First-principles data

According to HSE06+D3, rubidium tantalum iodide (RbTaI6) (C2/m, #12) has an average volume per atom of 44.5 Å³/atom.
At the PET-OMat-S (machine-learned potential) level, PtB (platinum monoboride) (I4/mmm, #139) shows an average volume per atom of 14.0 Å³/atom. Measurements on PtB (P63/mmc) find a volume of 9.91 Å³/atom (diffraction).
According to HISS, yttrium nickel germanide (Y3Ni4Ge4) (Immm, #71) has an average volume per atom of 16.5 Å³/atom.
According to HSE06 hybrid DFT, the Co-Au-Ta compound CoAu3Ta4 (P-3m1, #164) has an average volume per atom of 19.0 Å³/atom.
According to PET-OMAD-S (machine-learned potential), HgSe (P42/mnm) has an average volume per atom of 30.4 Å³/atom. When HgSe (F-43m) is measured, the volume is 28.15 Å³/atom (diffraction).
According to HSE06 hybrid DFT, GeSi7 (R-3m) (+0.8% biaxial strain in the (0001) plane) has an average volume per atom of 21.9 Å³/atom.
According to r2SCAN meta-GGA, calcium scandium iron oxide (CaSc2FeO6) (R-3, #148) has an average volume per atom of 11.8 Å³/atom.
At the r2SCAN meta-GGA level, titanium cobalt nickel silicide (Ti4CoNi3Si4) (Pm, #6) shows an average volume per atom of 12.9 Å³/atom.
At the rev-vdW-DF2 level, MgCu2ZnO4 (Pmm2) shows an average volume per atom of 11.0 Å³/atom.
According to PET-OMat-S (machine-learned potential), CoPt2In3 (P-3m1) has an average volume per atom of 17.7 Å³/atom.
According to r2SCAN+rVV10, Ge3SiC4 (P-6m2, #187) has an average volume per atom of 15.1 Å³/atom.
At the HSE12s level, the Au-Ag-In compound AuAg2In4 (C2/m, #12) shows an average volume per atom of 22.8 Å³/atom.
At the rVV10 level, zirconium platinum sulfide (ZrPtS4) (P2/m, #10) (-0.5% uniaxial strain along [001]) shows an average volume per atom of 21.1 Å³/atom.
At the HSE06 hybrid DFT level, CuSiP2 (I-42d) shows an average volume per atom of 17.9 Å³/atom.
According to MACE-MPA-0 (machine-learned potential), Mg2PN3 (Cmc21) has an average volume per atom of 11.0 Å³/atom. As measured, it has a volume of 10.87 Å³/atom (diffraction).
According to PET-OMAD-S+D3(BJ) (machine-learned potential), Ga4TeSe3 (P63mc) (+1% uniaxial strain along [1-100]) has an average volume per atom of 24.2 Å³/atom.
At the r2SCAN meta-GGA level, magnesium mercury selenide (MgHg3Se4) (R3m, #160) shows an average volume per atom of 28.8 Å³/atom.
At the PET-OMAD-S (machine-learned potential) level, calcium silver antimonide (CaAgSb) (Pnma, #62) (+1% biaxial strain in the (001) plane) shows an average volume per atom of 24.2 Å³/atom. In the lab, unstrained CaAgSb (Pnma) shows a volume of 24.75 Å³/atom (diffraction).
At the PET-OMat-S (machine-learned potential) level, PuGe (Pnma) (+1.5% biaxial strain in the (100) plane) (remark: doubtful: it relaxed to a cell whose proportions differ from the given one's by over 8%) shows an average volume per atom of 23.5 Å³/atom.
At the HSE06 hybrid DFT level, NbTe (niobium monotelluride) (P6_3/mmc, #194) shows an average volume per atom of 21.0 Å³/atom.
At the DFT (PBEsol) level, cesium zinc indium chloride (CsZnInCl6) (P312, #149) shows an average volume per atom of 30.9 Å³/atom.
According to SevenNet-0 (machine-learned potential), RhAlCu2 (Pmm2) has an average volume per atom of 13.4 Å³/atom.
According to DFT (PBEsol), the Rh-Co-Pt compound RhCo2Pt2 (C2/m, #12) has an average volume per atom of 13.1 Å³/atom.
According to vdW-DF-cx, stannite Cu2CdSnS4 (I-42m) (+1% uniaxial strain along [100]) has an average volume per atom of 21.4 Å³/atom.